HSE gives Sn2S3 (R-3) a calculated E_gap of 1.10 eV. Experimentally, Sn2S3 (Pnma) has a band gap of 1.1 eV (single crystal, XPS and inverse photoemission).
GGA-PBEsol predicts that Zn2Cd2SSeTe2 (Amm2) has a mean atomic volume of 27.1 Å³/atom.
HSE predicts that CrPt4PdP (P4/mmm) has a calculated E_gap of 0.00 eV.
rev-vdW-DF2 gives SnGe3Se3Te (Pm) a formation enthalpy of -0.22 eV per atom.
r²SCAN predicts that CaNi2GeSi (P4/nmm) (remark: doubtful) has a stiffness matrix element C12 of 54.48 GPa.
HSE gives Co2Ni2Cu3 (Imm2) (uniaxial [001] strain of -0.5%) a net spin moment of 0.79 μB/atom.
LDA predicts that CuAg5 (Cmmm) (+3% biaxial strain in the (001) plane, other dimensions held) (remark: doubtful: the k-mesh, or the interpolation on it, may be too coarse) has an electronic density of states near the Fermi level (within about 0.2 eV) of 0.293 states/eV per atom.
GGA-PBEsol gives Fe8Co3Pt2Ni3 (Amm2) (-0.8% biaxial strain in the (100) plane) an electronic density of states near the Fermi level (within about 0.4 eV) of 1.046 states/eV per atom, a spin polarization around the Fermi energy of -33.16 %, a maximum local spin moment of 2.658 Bohr magnetons, an energy relative to the unstrained structure of 1.583 meV/atom and an average of the two in-plane principal stresses (tension taken as positive) of -3.008 GPa.
vdW-DF-C09 predicts that Pb2CdO3 (I4/mmm) has a formation enthalpy of -1.28 eV per atom.
r2SCAN+D3(BJ) gives AsSb5 (Cm) (-2.4% biaxial strain in the (001) plane) an a-axis lattice constant of 11.80 Å, a b of 4.012 Å, a unit-cell parameter c of 8.838 Å, a D_calc of 6.096 g/cm3, an average nearest-neighbour interatomic distance of 2.762 Å and a distance from arsenic to the closest atom in its first coordination shell of 2.670 Å.
GGA-PBEsol gives FeSn5 (I4/mcm) an electronic density of states near the Fermi level (within about 0.4 eV) of 0.559 states/eV per atom, a spin polarization around the Fermi energy of -9.50 %, a polycrystalline shear modulus in the Voigt-Reuss-Hill approximation of 16.39 GPa, an isotropic Young's modulus in the Voigt–Reuss–Hill (VRH) scheme of 45.30 GPa, a stiffness matrix element C11 of 91.34 GPa and a stiffness matrix element C12 of 39.03 GPa.
TASK predicts that W5Sb4 (I4/m) has a calculated E_gap of 0.00 eV.
HSE gives chalcopyrite CuGaS2 (I-42d) (uniaxial [100] strain of +1.5%) a calculated E_gap of 2.17 eV. When unstrained CuGaS2 (I-42d) is measured, the band gap is 2.43 eV.
rev-vdW-DF2 gives ReTiS4 (R3m) an electronic density of states near the Fermi level (within about 0.2 eV) of 0.751 states/eV per atom.
PET-MAD-S 1.6 (machine-learned potential) gives Nb2MoAu2 (I4/mmm) a formation enthalpy of -0.17 eV per atom.
GGA-PBEsol gives Fe3Ni4Si (I4/mmm) (remark: without LO-TO splitting) an ω_max(Γ) of 335 1/cm.